Simulation summary

At the PBEsol level, ZnPbSe2 (space group R-3m, rhombohedral) (at the lattice parameters of PbZnS2) shows a density of states within about 0.2 eV of the Fermi level of 0.090 states/eV per atom.

At the PBE level, HfTiCN (space group Cm, monoclinic) shows a density of states within about 0.2 eV of the Fermi level of 0.318 states/eV per atom.

At the PBE level, SnRu2PbO6 (space group P4/mmm, tetragonal) shows a density of states within about 0.2 eV of the Fermi level of 0.963 states/eV per atom.

According to PBEsol, anti-CdI2-type dititanium monoxide (space group P-3m1, trigonal) (at 4 GPa) has a density of states within about 0.2 eV of the Fermi level of 0.353 states/eV per atom, a mean Fermi velocity of 3.729 10⁵ m/s, a Drude plasma energy (mean over directions) of 3.674 eV, a Drude plasma energy (in the basal plane) of 3.005 eV, a Drude plasma energy (along c) of 4.737 eV and a resistivity times mean free path, ρλ (mean over directions) of 16.09 10⁻¹⁶ Ω m².

According to SCAN, FeRhAsBi (space group P3m1, trigonal) (remark: not the ground state) has a density of states within about 0.2 eV of the Fermi level of 0.695 states/eV per atom, a mean Fermi velocity of 5.084 10⁵ m/s, a spin polarisation near the Fermi level of -19.83 % and a largest spin moment on one atom of 2.694 μB.

At the r2SCAN+rVV10 level, MoTiGe2Si2 (space group C2, monoclinic) shows a density of states within about 0.2 eV of the Fermi level of 0.403 states/eV per atom.

At the revTPSS level, ZrFe2BaO6 (space group P4/mmm, tetragonal) shows a density of states within about 0.2 eV of the Fermi level of 0.493 states/eV per atom, a spin polarisation near the Fermi level of -60.89 % and a largest spin moment on one atom of 2.293 μB.

According to r2SCAN, InLiOTe (space group Pmm2, orthorhombic) (+1.6% biaxial strain parallel to (001)) has a density of states within about 0.2 eV of the Fermi level of 0.180 states/eV per atom and a mean Fermi velocity of 4.132 10⁵ m/s.

At the PBEsol level, NiZrGe2 (space group Pmc2_1, orthorhombic) shows a density of states within about 0.2 eV of the Fermi level of 0.567 states/eV per atom.

According to PBEsol, CoRh (space group P-6m2, hexagonal) (-1% biaxial strain parallel to (0001)) has a density of states within about 0.2 eV of the Fermi level of 1.160 states/eV per atom, a mean Fermi velocity of 3.490 10⁵ m/s, a spin polarisation near the Fermi level of -16.28 % and a largest spin moment on one atom of 1.939 μB.

According to AM05, rock salt zirconium mononitride (space group Fm-3m, cubic) has a density of states within about 0.2 eV of the Fermi level of 0.328 states/eV per atom and a mean Fermi velocity of 10.33 10⁵ m/s.

According to r2SCAN, LiMg7 (space group P-6m2) has a density of states within about 0.2 eV of the Fermi level of 0.332 states/eV per atom.

According to BLYP, Ir2Mn5Mo (space group Amm2, orthorhombic) has a density of states within about 0.2 eV of the Fermi level of 1.145 states/eV per atom.

According to PBE, Ir6PbGe (space group P-6m2) (remark: doubtful) has a density of states within about 0.2 eV of the Fermi level of 0.641 states/eV per atom.

According to optB88-vdW, CdSn2CuO4 (space group P4mm) (remark: doubtful) has a density of states within about 0.2 eV of the Fermi level of 0.124 states/eV per atom.

At the RPBE level, a freestanding sheet of TaWTe4 (biaxially strained in plane by -0.75%) shows a density of states within about 0.2 eV of the Fermi level of 0.263 states/eV per atom.

At the revPBE level, Si2CGe (space group R3m, rhombohedral) shows a density of states within about 0.2 eV of the Fermi level of 0.220 states/eV per atom and a mean Fermi velocity of 5.919 10⁵ m/s.

According to r2SCAN, GeNi3Si4 (space group R3, rhombohedral) has a density of states within about 0.2 eV of the Fermi level of 0.383 states/eV per atom.

At the PBE level, C1b NiMnSb shows a density of states within about 0.2 eV of the Fermi level of 0.251 states/eV per atom, a mean Fermi velocity of 7.951 10⁵ m/s, a spin polarisation near the Fermi level of 94.46 % and a largest spin moment on one atom of 3.686 μB. When NiMnSb (F-43m) is measured, the ordered moment is 3.85 μB (for Mn, XMCD sum rules).

At the WC level, PtGa2 (space group P4/mmm, tetragonal) shows a density of states within about 0.2 eV of the Fermi level of 0.511 states/eV per atom and a mean Fermi velocity of 6.978 10⁵ m/s.

At the PBE level, PbAu4SiSb4 (space group Amm2, orthorhombic) (remark: doubtful) shows a density of states within about 0.2 eV of the Fermi level of 0.498 states/eV per atom.

According to PW91, vanadium(IV) oxide (space group P4_2/mnm, tetragonal) (at the lattice parameters of TaO2) has a density of states within about 0.2 eV of the Fermi level of 0.623 states/eV per atom, a spin polarisation near the Fermi level of 98.53 % and a largest spin moment on one atom of 0.977 μB.

At the PBE level, ZrHfSe4 (space group R-3m, rhombohedral) (-3% biaxial strain parallel to (0001)) shows a density of states within about 0.2 eV of the Fermi level of 0.429 states/eV per atom.

At the revPBE level, AuIn (space group P-3m1) shows a density of states within about 0.2 eV of the Fermi level of 0.394 states/eV per atom.

According to LDA, NiPtFe2 (space group Pmmm, orthorhombic) has a density of states within about 0.2 eV of the Fermi level of 0.734 states/eV per atom, a mean Fermi velocity of 3.588 10⁵ m/s, a spin polarisation near the Fermi level of -39.26 % and a largest spin moment on one atom of 2.645 μB.

At the LDA level, beta-iron monoboride (space group Pnma, orthorhombic) (FM state) shows a density of states within about 0.2 eV of the Fermi level of 0.797 states/eV per atom, a spin polarisation near the Fermi level of -78.78 % and a largest spin moment on one atom of 1.081 μB. Experiment gives FeB (Pnma) an ordered moment of 1.1 μB (for Fe, 4 K, magnetisation).

According to PBE, TaZrBa2O6 (space group P4/mmm, tetragonal) (under uniaxial strain of +2% in the [100] direction) has a density of states within about 0.2 eV of the Fermi level of 0.203 states/eV per atom, an energy relative to the unstrained cell of 4.296 meV/atom and a uniaxial stress, positive in tension of 4.780 GPa.

At the PBE level, In2AlP2As (space group P-3m1) shows a density of states within about 0.2 eV of the Fermi level of 0.423 states/eV per atom.

According to PBEsol, MgHgSeTe (space group P4/mmm, tetragonal) has a density of states within about 0.2 eV of the Fermi level of 0.273 states/eV per atom and a mean Fermi velocity of 7.666 10⁵ m/s.

According to PBE, CsCl-type PtAl has a density of states within about 0.2 eV of the Fermi level of 0.330 states/eV per atom and a mean Fermi velocity of 10.22 10⁵ m/s.

At the PBEsol level, CrFeCuIn (space group P4mm) (at 2 GPa) (remark: not the ground state) shows a density of states within about 0.2 eV of the Fermi level of 0.922 states/eV per atom, a mean Fermi velocity of 1.914 10⁵ m/s, a spin polarisation near the Fermi level of -22.61 % and a largest spin moment on one atom of 2.653 μB.

At the r2SCAN level, Al2In (space group Cmcm, orthorhombic) shows a density of states within about 0.2 eV of the Fermi level of 0.394 states/eV per atom.